Computed values

compound, space group, system, measured, theory, remark, result
Cu2AlGaO4, Imm2, "+1% biaxial strain in the (001) plane, other dimensions held", -, r²SCAN, -, mean nearest-neighbour (NN) spacing 1.898 Å; shortest Cu–X distance (X in the first shell) 1.877 Å; first-shell Cu bond distance (max.) 1.884 Å
Co2Ni2PtSi3, Pm, -, -, RPBE, -, ΔHf -0.2 eV/atom
Sc₂ZrO₅, No. 36, -, -, rigid-ion Morse (force field), -, VRH shear modulus G 75.10 GPa; isotropic Young's modulus in the Voigt–Reuss–Hill (VRH) scheme 197.5 GPa; ν_VRH 0.315; vL (polycrystal) 8.380 km s⁻¹; S-wave velocity of the polycrystalline material 4.354 km s⁻¹; Debye temperature from elastic constants 606.5 K
tungsten diselenide, -, two-dimensional structure, -, HSE06@PBE, -, ionisation energy 5.3 eV
cesium silver antimony bromide double perovskite, -, "(001) biaxial strain, ε = -1%", -, PET-OMat-S (machine-learned potential), -, atomic volume 36 Å^3/atom
LuAl₂GaO₆, No. 146, -, -, B3LYP, -, calculated Eg^dir 6.315 eV
KCr₃O₈, No. 12, "[001] axis strained by +2%, remaining dimensions unchanged", -, CHGNet 0.3.0 (machine-learned potential), -, strain energy 0.613 meV/atom; tension-positive uniaxial stress 0.577 GPa
SnSi₃O₈, No. 44, -, -, PBE, -, ΔHf -2.3 eV/atom
CuGaF2Cl2, P4mm, on the lattice of CuInF2Cl2, -, PBE+D3(BJ), doubtful, mean distance d_avg of the 4 nearest atoms from the Ga site 1.947 Å
NbMoTe₄, -, "two-dimensional structure, +4% in-plane biaxial strain", -, PBEsol, doubtful, strain energy 26.86 meV/atom
FePO₃, No. 12, -, -, rev-vdW-DF2, not the ground state, density 3.952 g cm⁻³; mean nearest-neighbour (NN) spacing 1.661 Å; lattice parameter a 4.976 Å; length of lattice vector b 8.730 Å; unit cell dimension c 5.416 Å; angle β between the conventional lattice vectors a and c 105.6 °
D022 TiAl3, I4/mmm, -, -, PW91, -, lowest optical phonon frequency at Γ (imaginary shown as negative) 192.3 cm-1
Pb3CGe2, P3m1, -, -, PW91, -, ΔHf 0.8 eV/atom
AgZnVF₆, No. 163, -, -, PBE+U, -, lattice parameter a 5.500 Å; unit cell dimension c 9.096 Å
CrNbS₄, No. 187, "(0001) biaxial strain, ε = +0.5%", -, rev-vdW-DF2, doubtful, density of states within about 0.2 eV of the Fermi energy 0.494 states/eV per atom; strain energy 0.693 meV/atom; average in-plane stress (tensile positive) 1.180 GPa
Heusler TmAu₂In, -, -, -, PBE, -, net magnetic moment μ 0.3 μB/atom
LiInSe2, Pna21, -3% biaxial strain in the (010) plane, "LiInSe2 (Pna21): a = 7.195 Å (powder X-ray diffraction, on the paper's own axes); unstrained LiInSe2 (orthorhombic, Pna21): density 4.47 g/cm³", PBEsol, -, lattice parameter a 7.007 Å; length of lattice vector b 8.727 Å; unit cell dimension c 6.612 Å; density 4.595 g cm⁻³; mean nearest-neighbour (NN) spacing 2.516 Å; shortest In–X distance (X in the first shell) 2.578 Å
SiGe, No. 164, uniaxial strain ε = -1.5% along [0001], -, PBEsol, -, lattice parameter a 3.932 Å; unit cell dimension c 12.66 Å; density 3.945 g cm⁻³; mean nearest-neighbour (NN) spacing 2.379 Å; shortest Ge–X distance (X in the first shell) 2.398 Å; first-shell Ge bond distance (max.) 2.436 Å
rock-salt silver bromide, -, P = 1 GPa, "AgBr (rock-salt, Fm-3m) at ambient pressure: band gap 2.7 eV", PBEsol+D3, -, calculated band-gap energy 0.8 eV
AgGaSn, No. 107, -, -, PBE, doubtful: it includes the strain energy of another functional's geometry, ΔHf 0.1 eV/atom
PbSrNb₂O₆, No. 121, -, -, revPBE, doubtful: it includes the strain energy of another functional's geometry, ΔHf -2.4 eV/atom
Ga₂SeS, -, two-dimensional structure, -, LDA, without LO-TO splitting, highest-frequency Γ mode without LO–TO splitting 346 cm-1
α-pentatantalum trisilicide, -, "(001) biaxial strain, ε = -0.5%", -, LDA, -, perpendicular strain ε⊥ along the (001) normal 0.401 %
GeSb₂SeTe₃, -, "two-dimensional structure, -1.2% in-plane biaxial strain", -, PW91, -, CBM effective mass 0.11 m_0